DFT results

crystal & space group & system & functional & mean atomic volume [Å^3/atom] & observed \\
\hline
iridium palladium silicide (IrPdSi$_{2}$) & Pmn2$_{1}$, No. 31 & - & r2SCAN meta-GGA & 14.5 & - \\
tantalum molybdenum carbide (TaMoC$_{2}$) & R$\bar{3}$m, No. 166 & - & PET-OMat-S (machine-learned potential) & 10.8 & - \\
HfSn$_{2}$GeO$_{8}$ & Cm, No. 8 & - & SevenNet-0 (machine-learned potential) & 13.4 & - \\
Ga$_{4}$Sb$_{3}$Bi & Cm, No. 8 & Cm order with 46% unlike pairs & vdW-DF2 & 34.8 & - \\
ZrSiS$_{4}$ & Cmmm, No. 65 & - & SevenNet-l3i5 (machine-learned potential) & 20.6 & - \\
Rh-Cu compound RhCu & P$\bar{6}$m2, No. 187 & -1% biaxial strain in the (0001) plane & CHGNet 0.3.0 (machine-learned potential) & 13.1 & - \\
CdZn$_{4}$STe$_{4}$ & Imm2, No. 44 & - & Stillinger-Weber (force field) & 27.5 & - \\
HfSi$_{3}$O$_{8}$ & Cmmm, No. 65 & - & DFT (PBE) & 9.2 & - \\
tantalum niobium carbide (Ta$_{3}$Nb$_{2}$C$_{5}$) & Cm, No. 8 & +0.5% uniaxial strain along [001] & SevenNet-l3i5 (machine-learned potential) & 11.7 & - \\
Sb$_{2}$S$_{3}$ & C2/m, No. 12 & - & SevenNet-0+D3(BJ) (machine-learned potential) & 23.1 & Sb2S3 (Pnma): volume = 24.22 Å³/atom (128 K, diffraction) \\
Te & C2/m, No. 12 & - & PBE+D3(BJ) & 31.4 & Te (P3221): volume = 33.77 Å³/atom (diffraction) \\
CuBiSbCl & P3m1, No. 156 & at 0.5 GPa & PBE+D3(BJ) & 28.9 & - \\
cubic perovskite SrSnO$_{3}$ & - & - & DFT (PBEsol) & 13.3 & SrSnO3 (Pnma): volume = 13.07 Å³/atom (diffraction) \\
TaSi$_{2}$CGe$_{2}$ & Imm2, No. 44 & - & DFT (PBE) & 18.1 & - \\
lithium indium iron sulfide (Li$_{2}$InFeS$_{4}$) & F222, No. 22 & - & DFT (PBE) & 17.9 & - \\
CoNiSi2 & Pmn21 & +3% biaxial strain in the (100) plane & GFN1-xTB (tight binding) & 13.1 & - \\
aluminum gallium oxide (AlGa$_{3}$O$_{6}$) & R3, No. 146 & - & DFT (PBEsol) & 9.4 & - \\
Co & Fm$\bar{3}$m, No. 225 & - & DFT (PBE) & 10.9 & volume = 11.13 Å³/atom (291 K, diffraction) \\
tantalum niobium carbide (Ta$_{8}$Nb$_{2}$C$_{5}$) & C2/m, No. 12 & +1.5% uniaxial strain along [100] & PET-OMat-S (machine-learned potential) & 14.1 & - \\
Ca3In & Fm-3m & +1.5% biaxial strain in the (111) plane & CHGNet 0.3.0 (machine-learned potential) & 33.0 & - \\
yttrium gallium aluminum nitride (Y$_{2}$GaAlN$_{4}$) & P2/m, No. 10 & - & r2SCAN meta-GGA & 11.7 & - \\
ScKH2F2 & R3m & - & rev-vdW-DF2 & 13.7 & - \\
tantalum niobium tungsten selenide (Ta$_{2}$NbWSe$_{8}$) & P$\bar{1}$, No. 2 & - & DFT (PBEsol) & 20.7 & - \\
thulium chromium carbide (Tm$_{2}$CrC$_{2}$) & Pnma, No. 62 & - & DFT (PBE) & 15.3 & - \\
SnSi$_{5}$C$_{6}$ & P3m1, No. 156 & - & DFT (PBEsol) & 11.2 & - \\
zirconium silicide (ZrSi$_{2}$) & Fddd, No. 70 & +1.5% biaxial strain in the (001) plane & PET-OMAD-S (machine-learned potential) & 16.6 & unstrained ZrSi2 (Cmcm): volume = 16.71 Å³/atom (diffraction) \\
cadmium zinc sulfide (CdZn$_{2}$S$_{3}$) & P3m1, No. 156 & -3% uniaxial strain along [11-20] & Stillinger-Weber (force field) & 21.1 & - \\
wurtzite GaBi & P6$_{3}$mc, No. 186 & - & r2SCAN meta-GGA & 32.1 & - \\
Ta3AlC2 & P63/mmc & +1% biaxial strain in the (0001) plane & DFT (PBE) & 13.6 & unstrained Ta3AlC2 (P63/mmc): volume = 13.32 Å³/atom (293 K, diffraction) \\
tin germanide (Sn$_{3}$Ge$_{2}$) & P4/mbm, No. 127 & -0.5% uniaxial strain along [110] & r2SCAN meta-GGA & 24.0 & - \\
Pt-In-Sn compound PtInSn & F$\bar{4}$3m, No. 216 & - & RPBE & 23.3 & - \\
As$_{2}$Se$_{3}$ & C2/m, No. 12 & +4.5% biaxial strain in the (100) plane & PBE+D3(BJ) & 24.4 & unstrained As2Se3 (C2/m): volume = 23.13 Å³/atom (diffraction) \\